Calculated properties

WTe$_{2}$, 2D slab, -1.6% uniaxial strain in its plane, at right angles to a shortest lattice vector; HSE06@PBE (remark: doubtful: the step to a band edge, which was taken from another method's bands, may not hold here); ionization potential (IP): 4.81 eV
Cd$_{2}$ZnTe$_{3}$ (space group Imm2, No. 44), -3% biaxial strain in the (010) plane, other dimensions held; bond-order (force field); lowest zone-center optical phonon frequency (negative if imaginary): 59.25 cm-1
Sn$_{3}$GeO$_{8}$ (space group Immm, No. 71), +1.5% shear strain between [010] and [100]; PET-OMat-S (machine-learned potential); strain energy per atom: 0.881 meV/atom; shear component of the stress tensor: 1.567 GPa
MnZnSe2 (space group P3m1), -0.8% biaxial strain in the (11-20) plane; PBEsol; relative change in the (11-20) interplanar spacing: 0.904 %
SnSi$_{3}$Ge$_{4}$ (space group Pmm2, No. 25); HSEsol; calculated direct band gap: 0.803 eV
wurtzite MgTe (space group P63mc); PBEsol0; calculated direct band gap: 3.990 eV; vs lab value: band gap = 3.49 eV (β, wurtzite, direct)
CuGaOSe (space group P3m1); PBEsol (remark: without LO-TO splitting); highest phonon wavenumber at q = 0 (without LO–TO splitting): 343 cm-1
CsSnBr$_{3}$ (space group Pm-3m, No. 221), on the lattice of CsSnI3; PBEsol; bulk modulus: 8 GPa
CuFeZr$_{2}$O$_{6}$ (space group R3, No. 146); PBE; maximum local spin moment: 3.716 μ_B
CdZn$_{3}$Se$_{2}$Te$_{2}$ (space group Pm, No. 6); r2SCAN; V/N: 26.9 Å³/atom
Cd$_{2}$Sn$_{2}$S$_{2}$TeSe (space group Pmm2, No. 25); LAK (remark: doubtful: it includes the strain energy of another functional's geometry); ΔH$_{f}$: -0.44 eV/atom
ZrSe$_{2}$ (space group P2$_{1}$/c, No. 14); HSE06@PBE; calculated direct band gap: 1.447 eV; vs lab value: ZrSe2 (P-3m1): smallest direct gap = 1.61 eV
Sb$_{2}$Ga$_{3}$P$_{5}$ (space group R3m, No. 160); PBE; near-Fermi-level density of states (DOS, window half-width ≈ 0.2 eV): 0.270 states/eV per atom
KNaAl$_{2}$Te$_{4}$ (space group I422, No. 97), +3% uniaxial strain along [001], other dimensions held; PBE0@PBE; calculated bandgap: 2.84 eV
2H delafossite CuGaO$_{2}$; r2SCAN; V/N: 10.9 Å³/atom; vs lab value: CuGaO2 (R-3m): volume = 11.32 Å³/atom (diffraction)
ceria (CeO$_{2}$) (space group Fm-3m, No. 225), -2% uniaxial strain along [110]; HSE06; calculated direct band gap: 3.589 eV; vs lab value: unstrained CeO2 (fluorite, Fm-3m): smallest direct gap = 3.37 eV (powder, diffuse reflectance)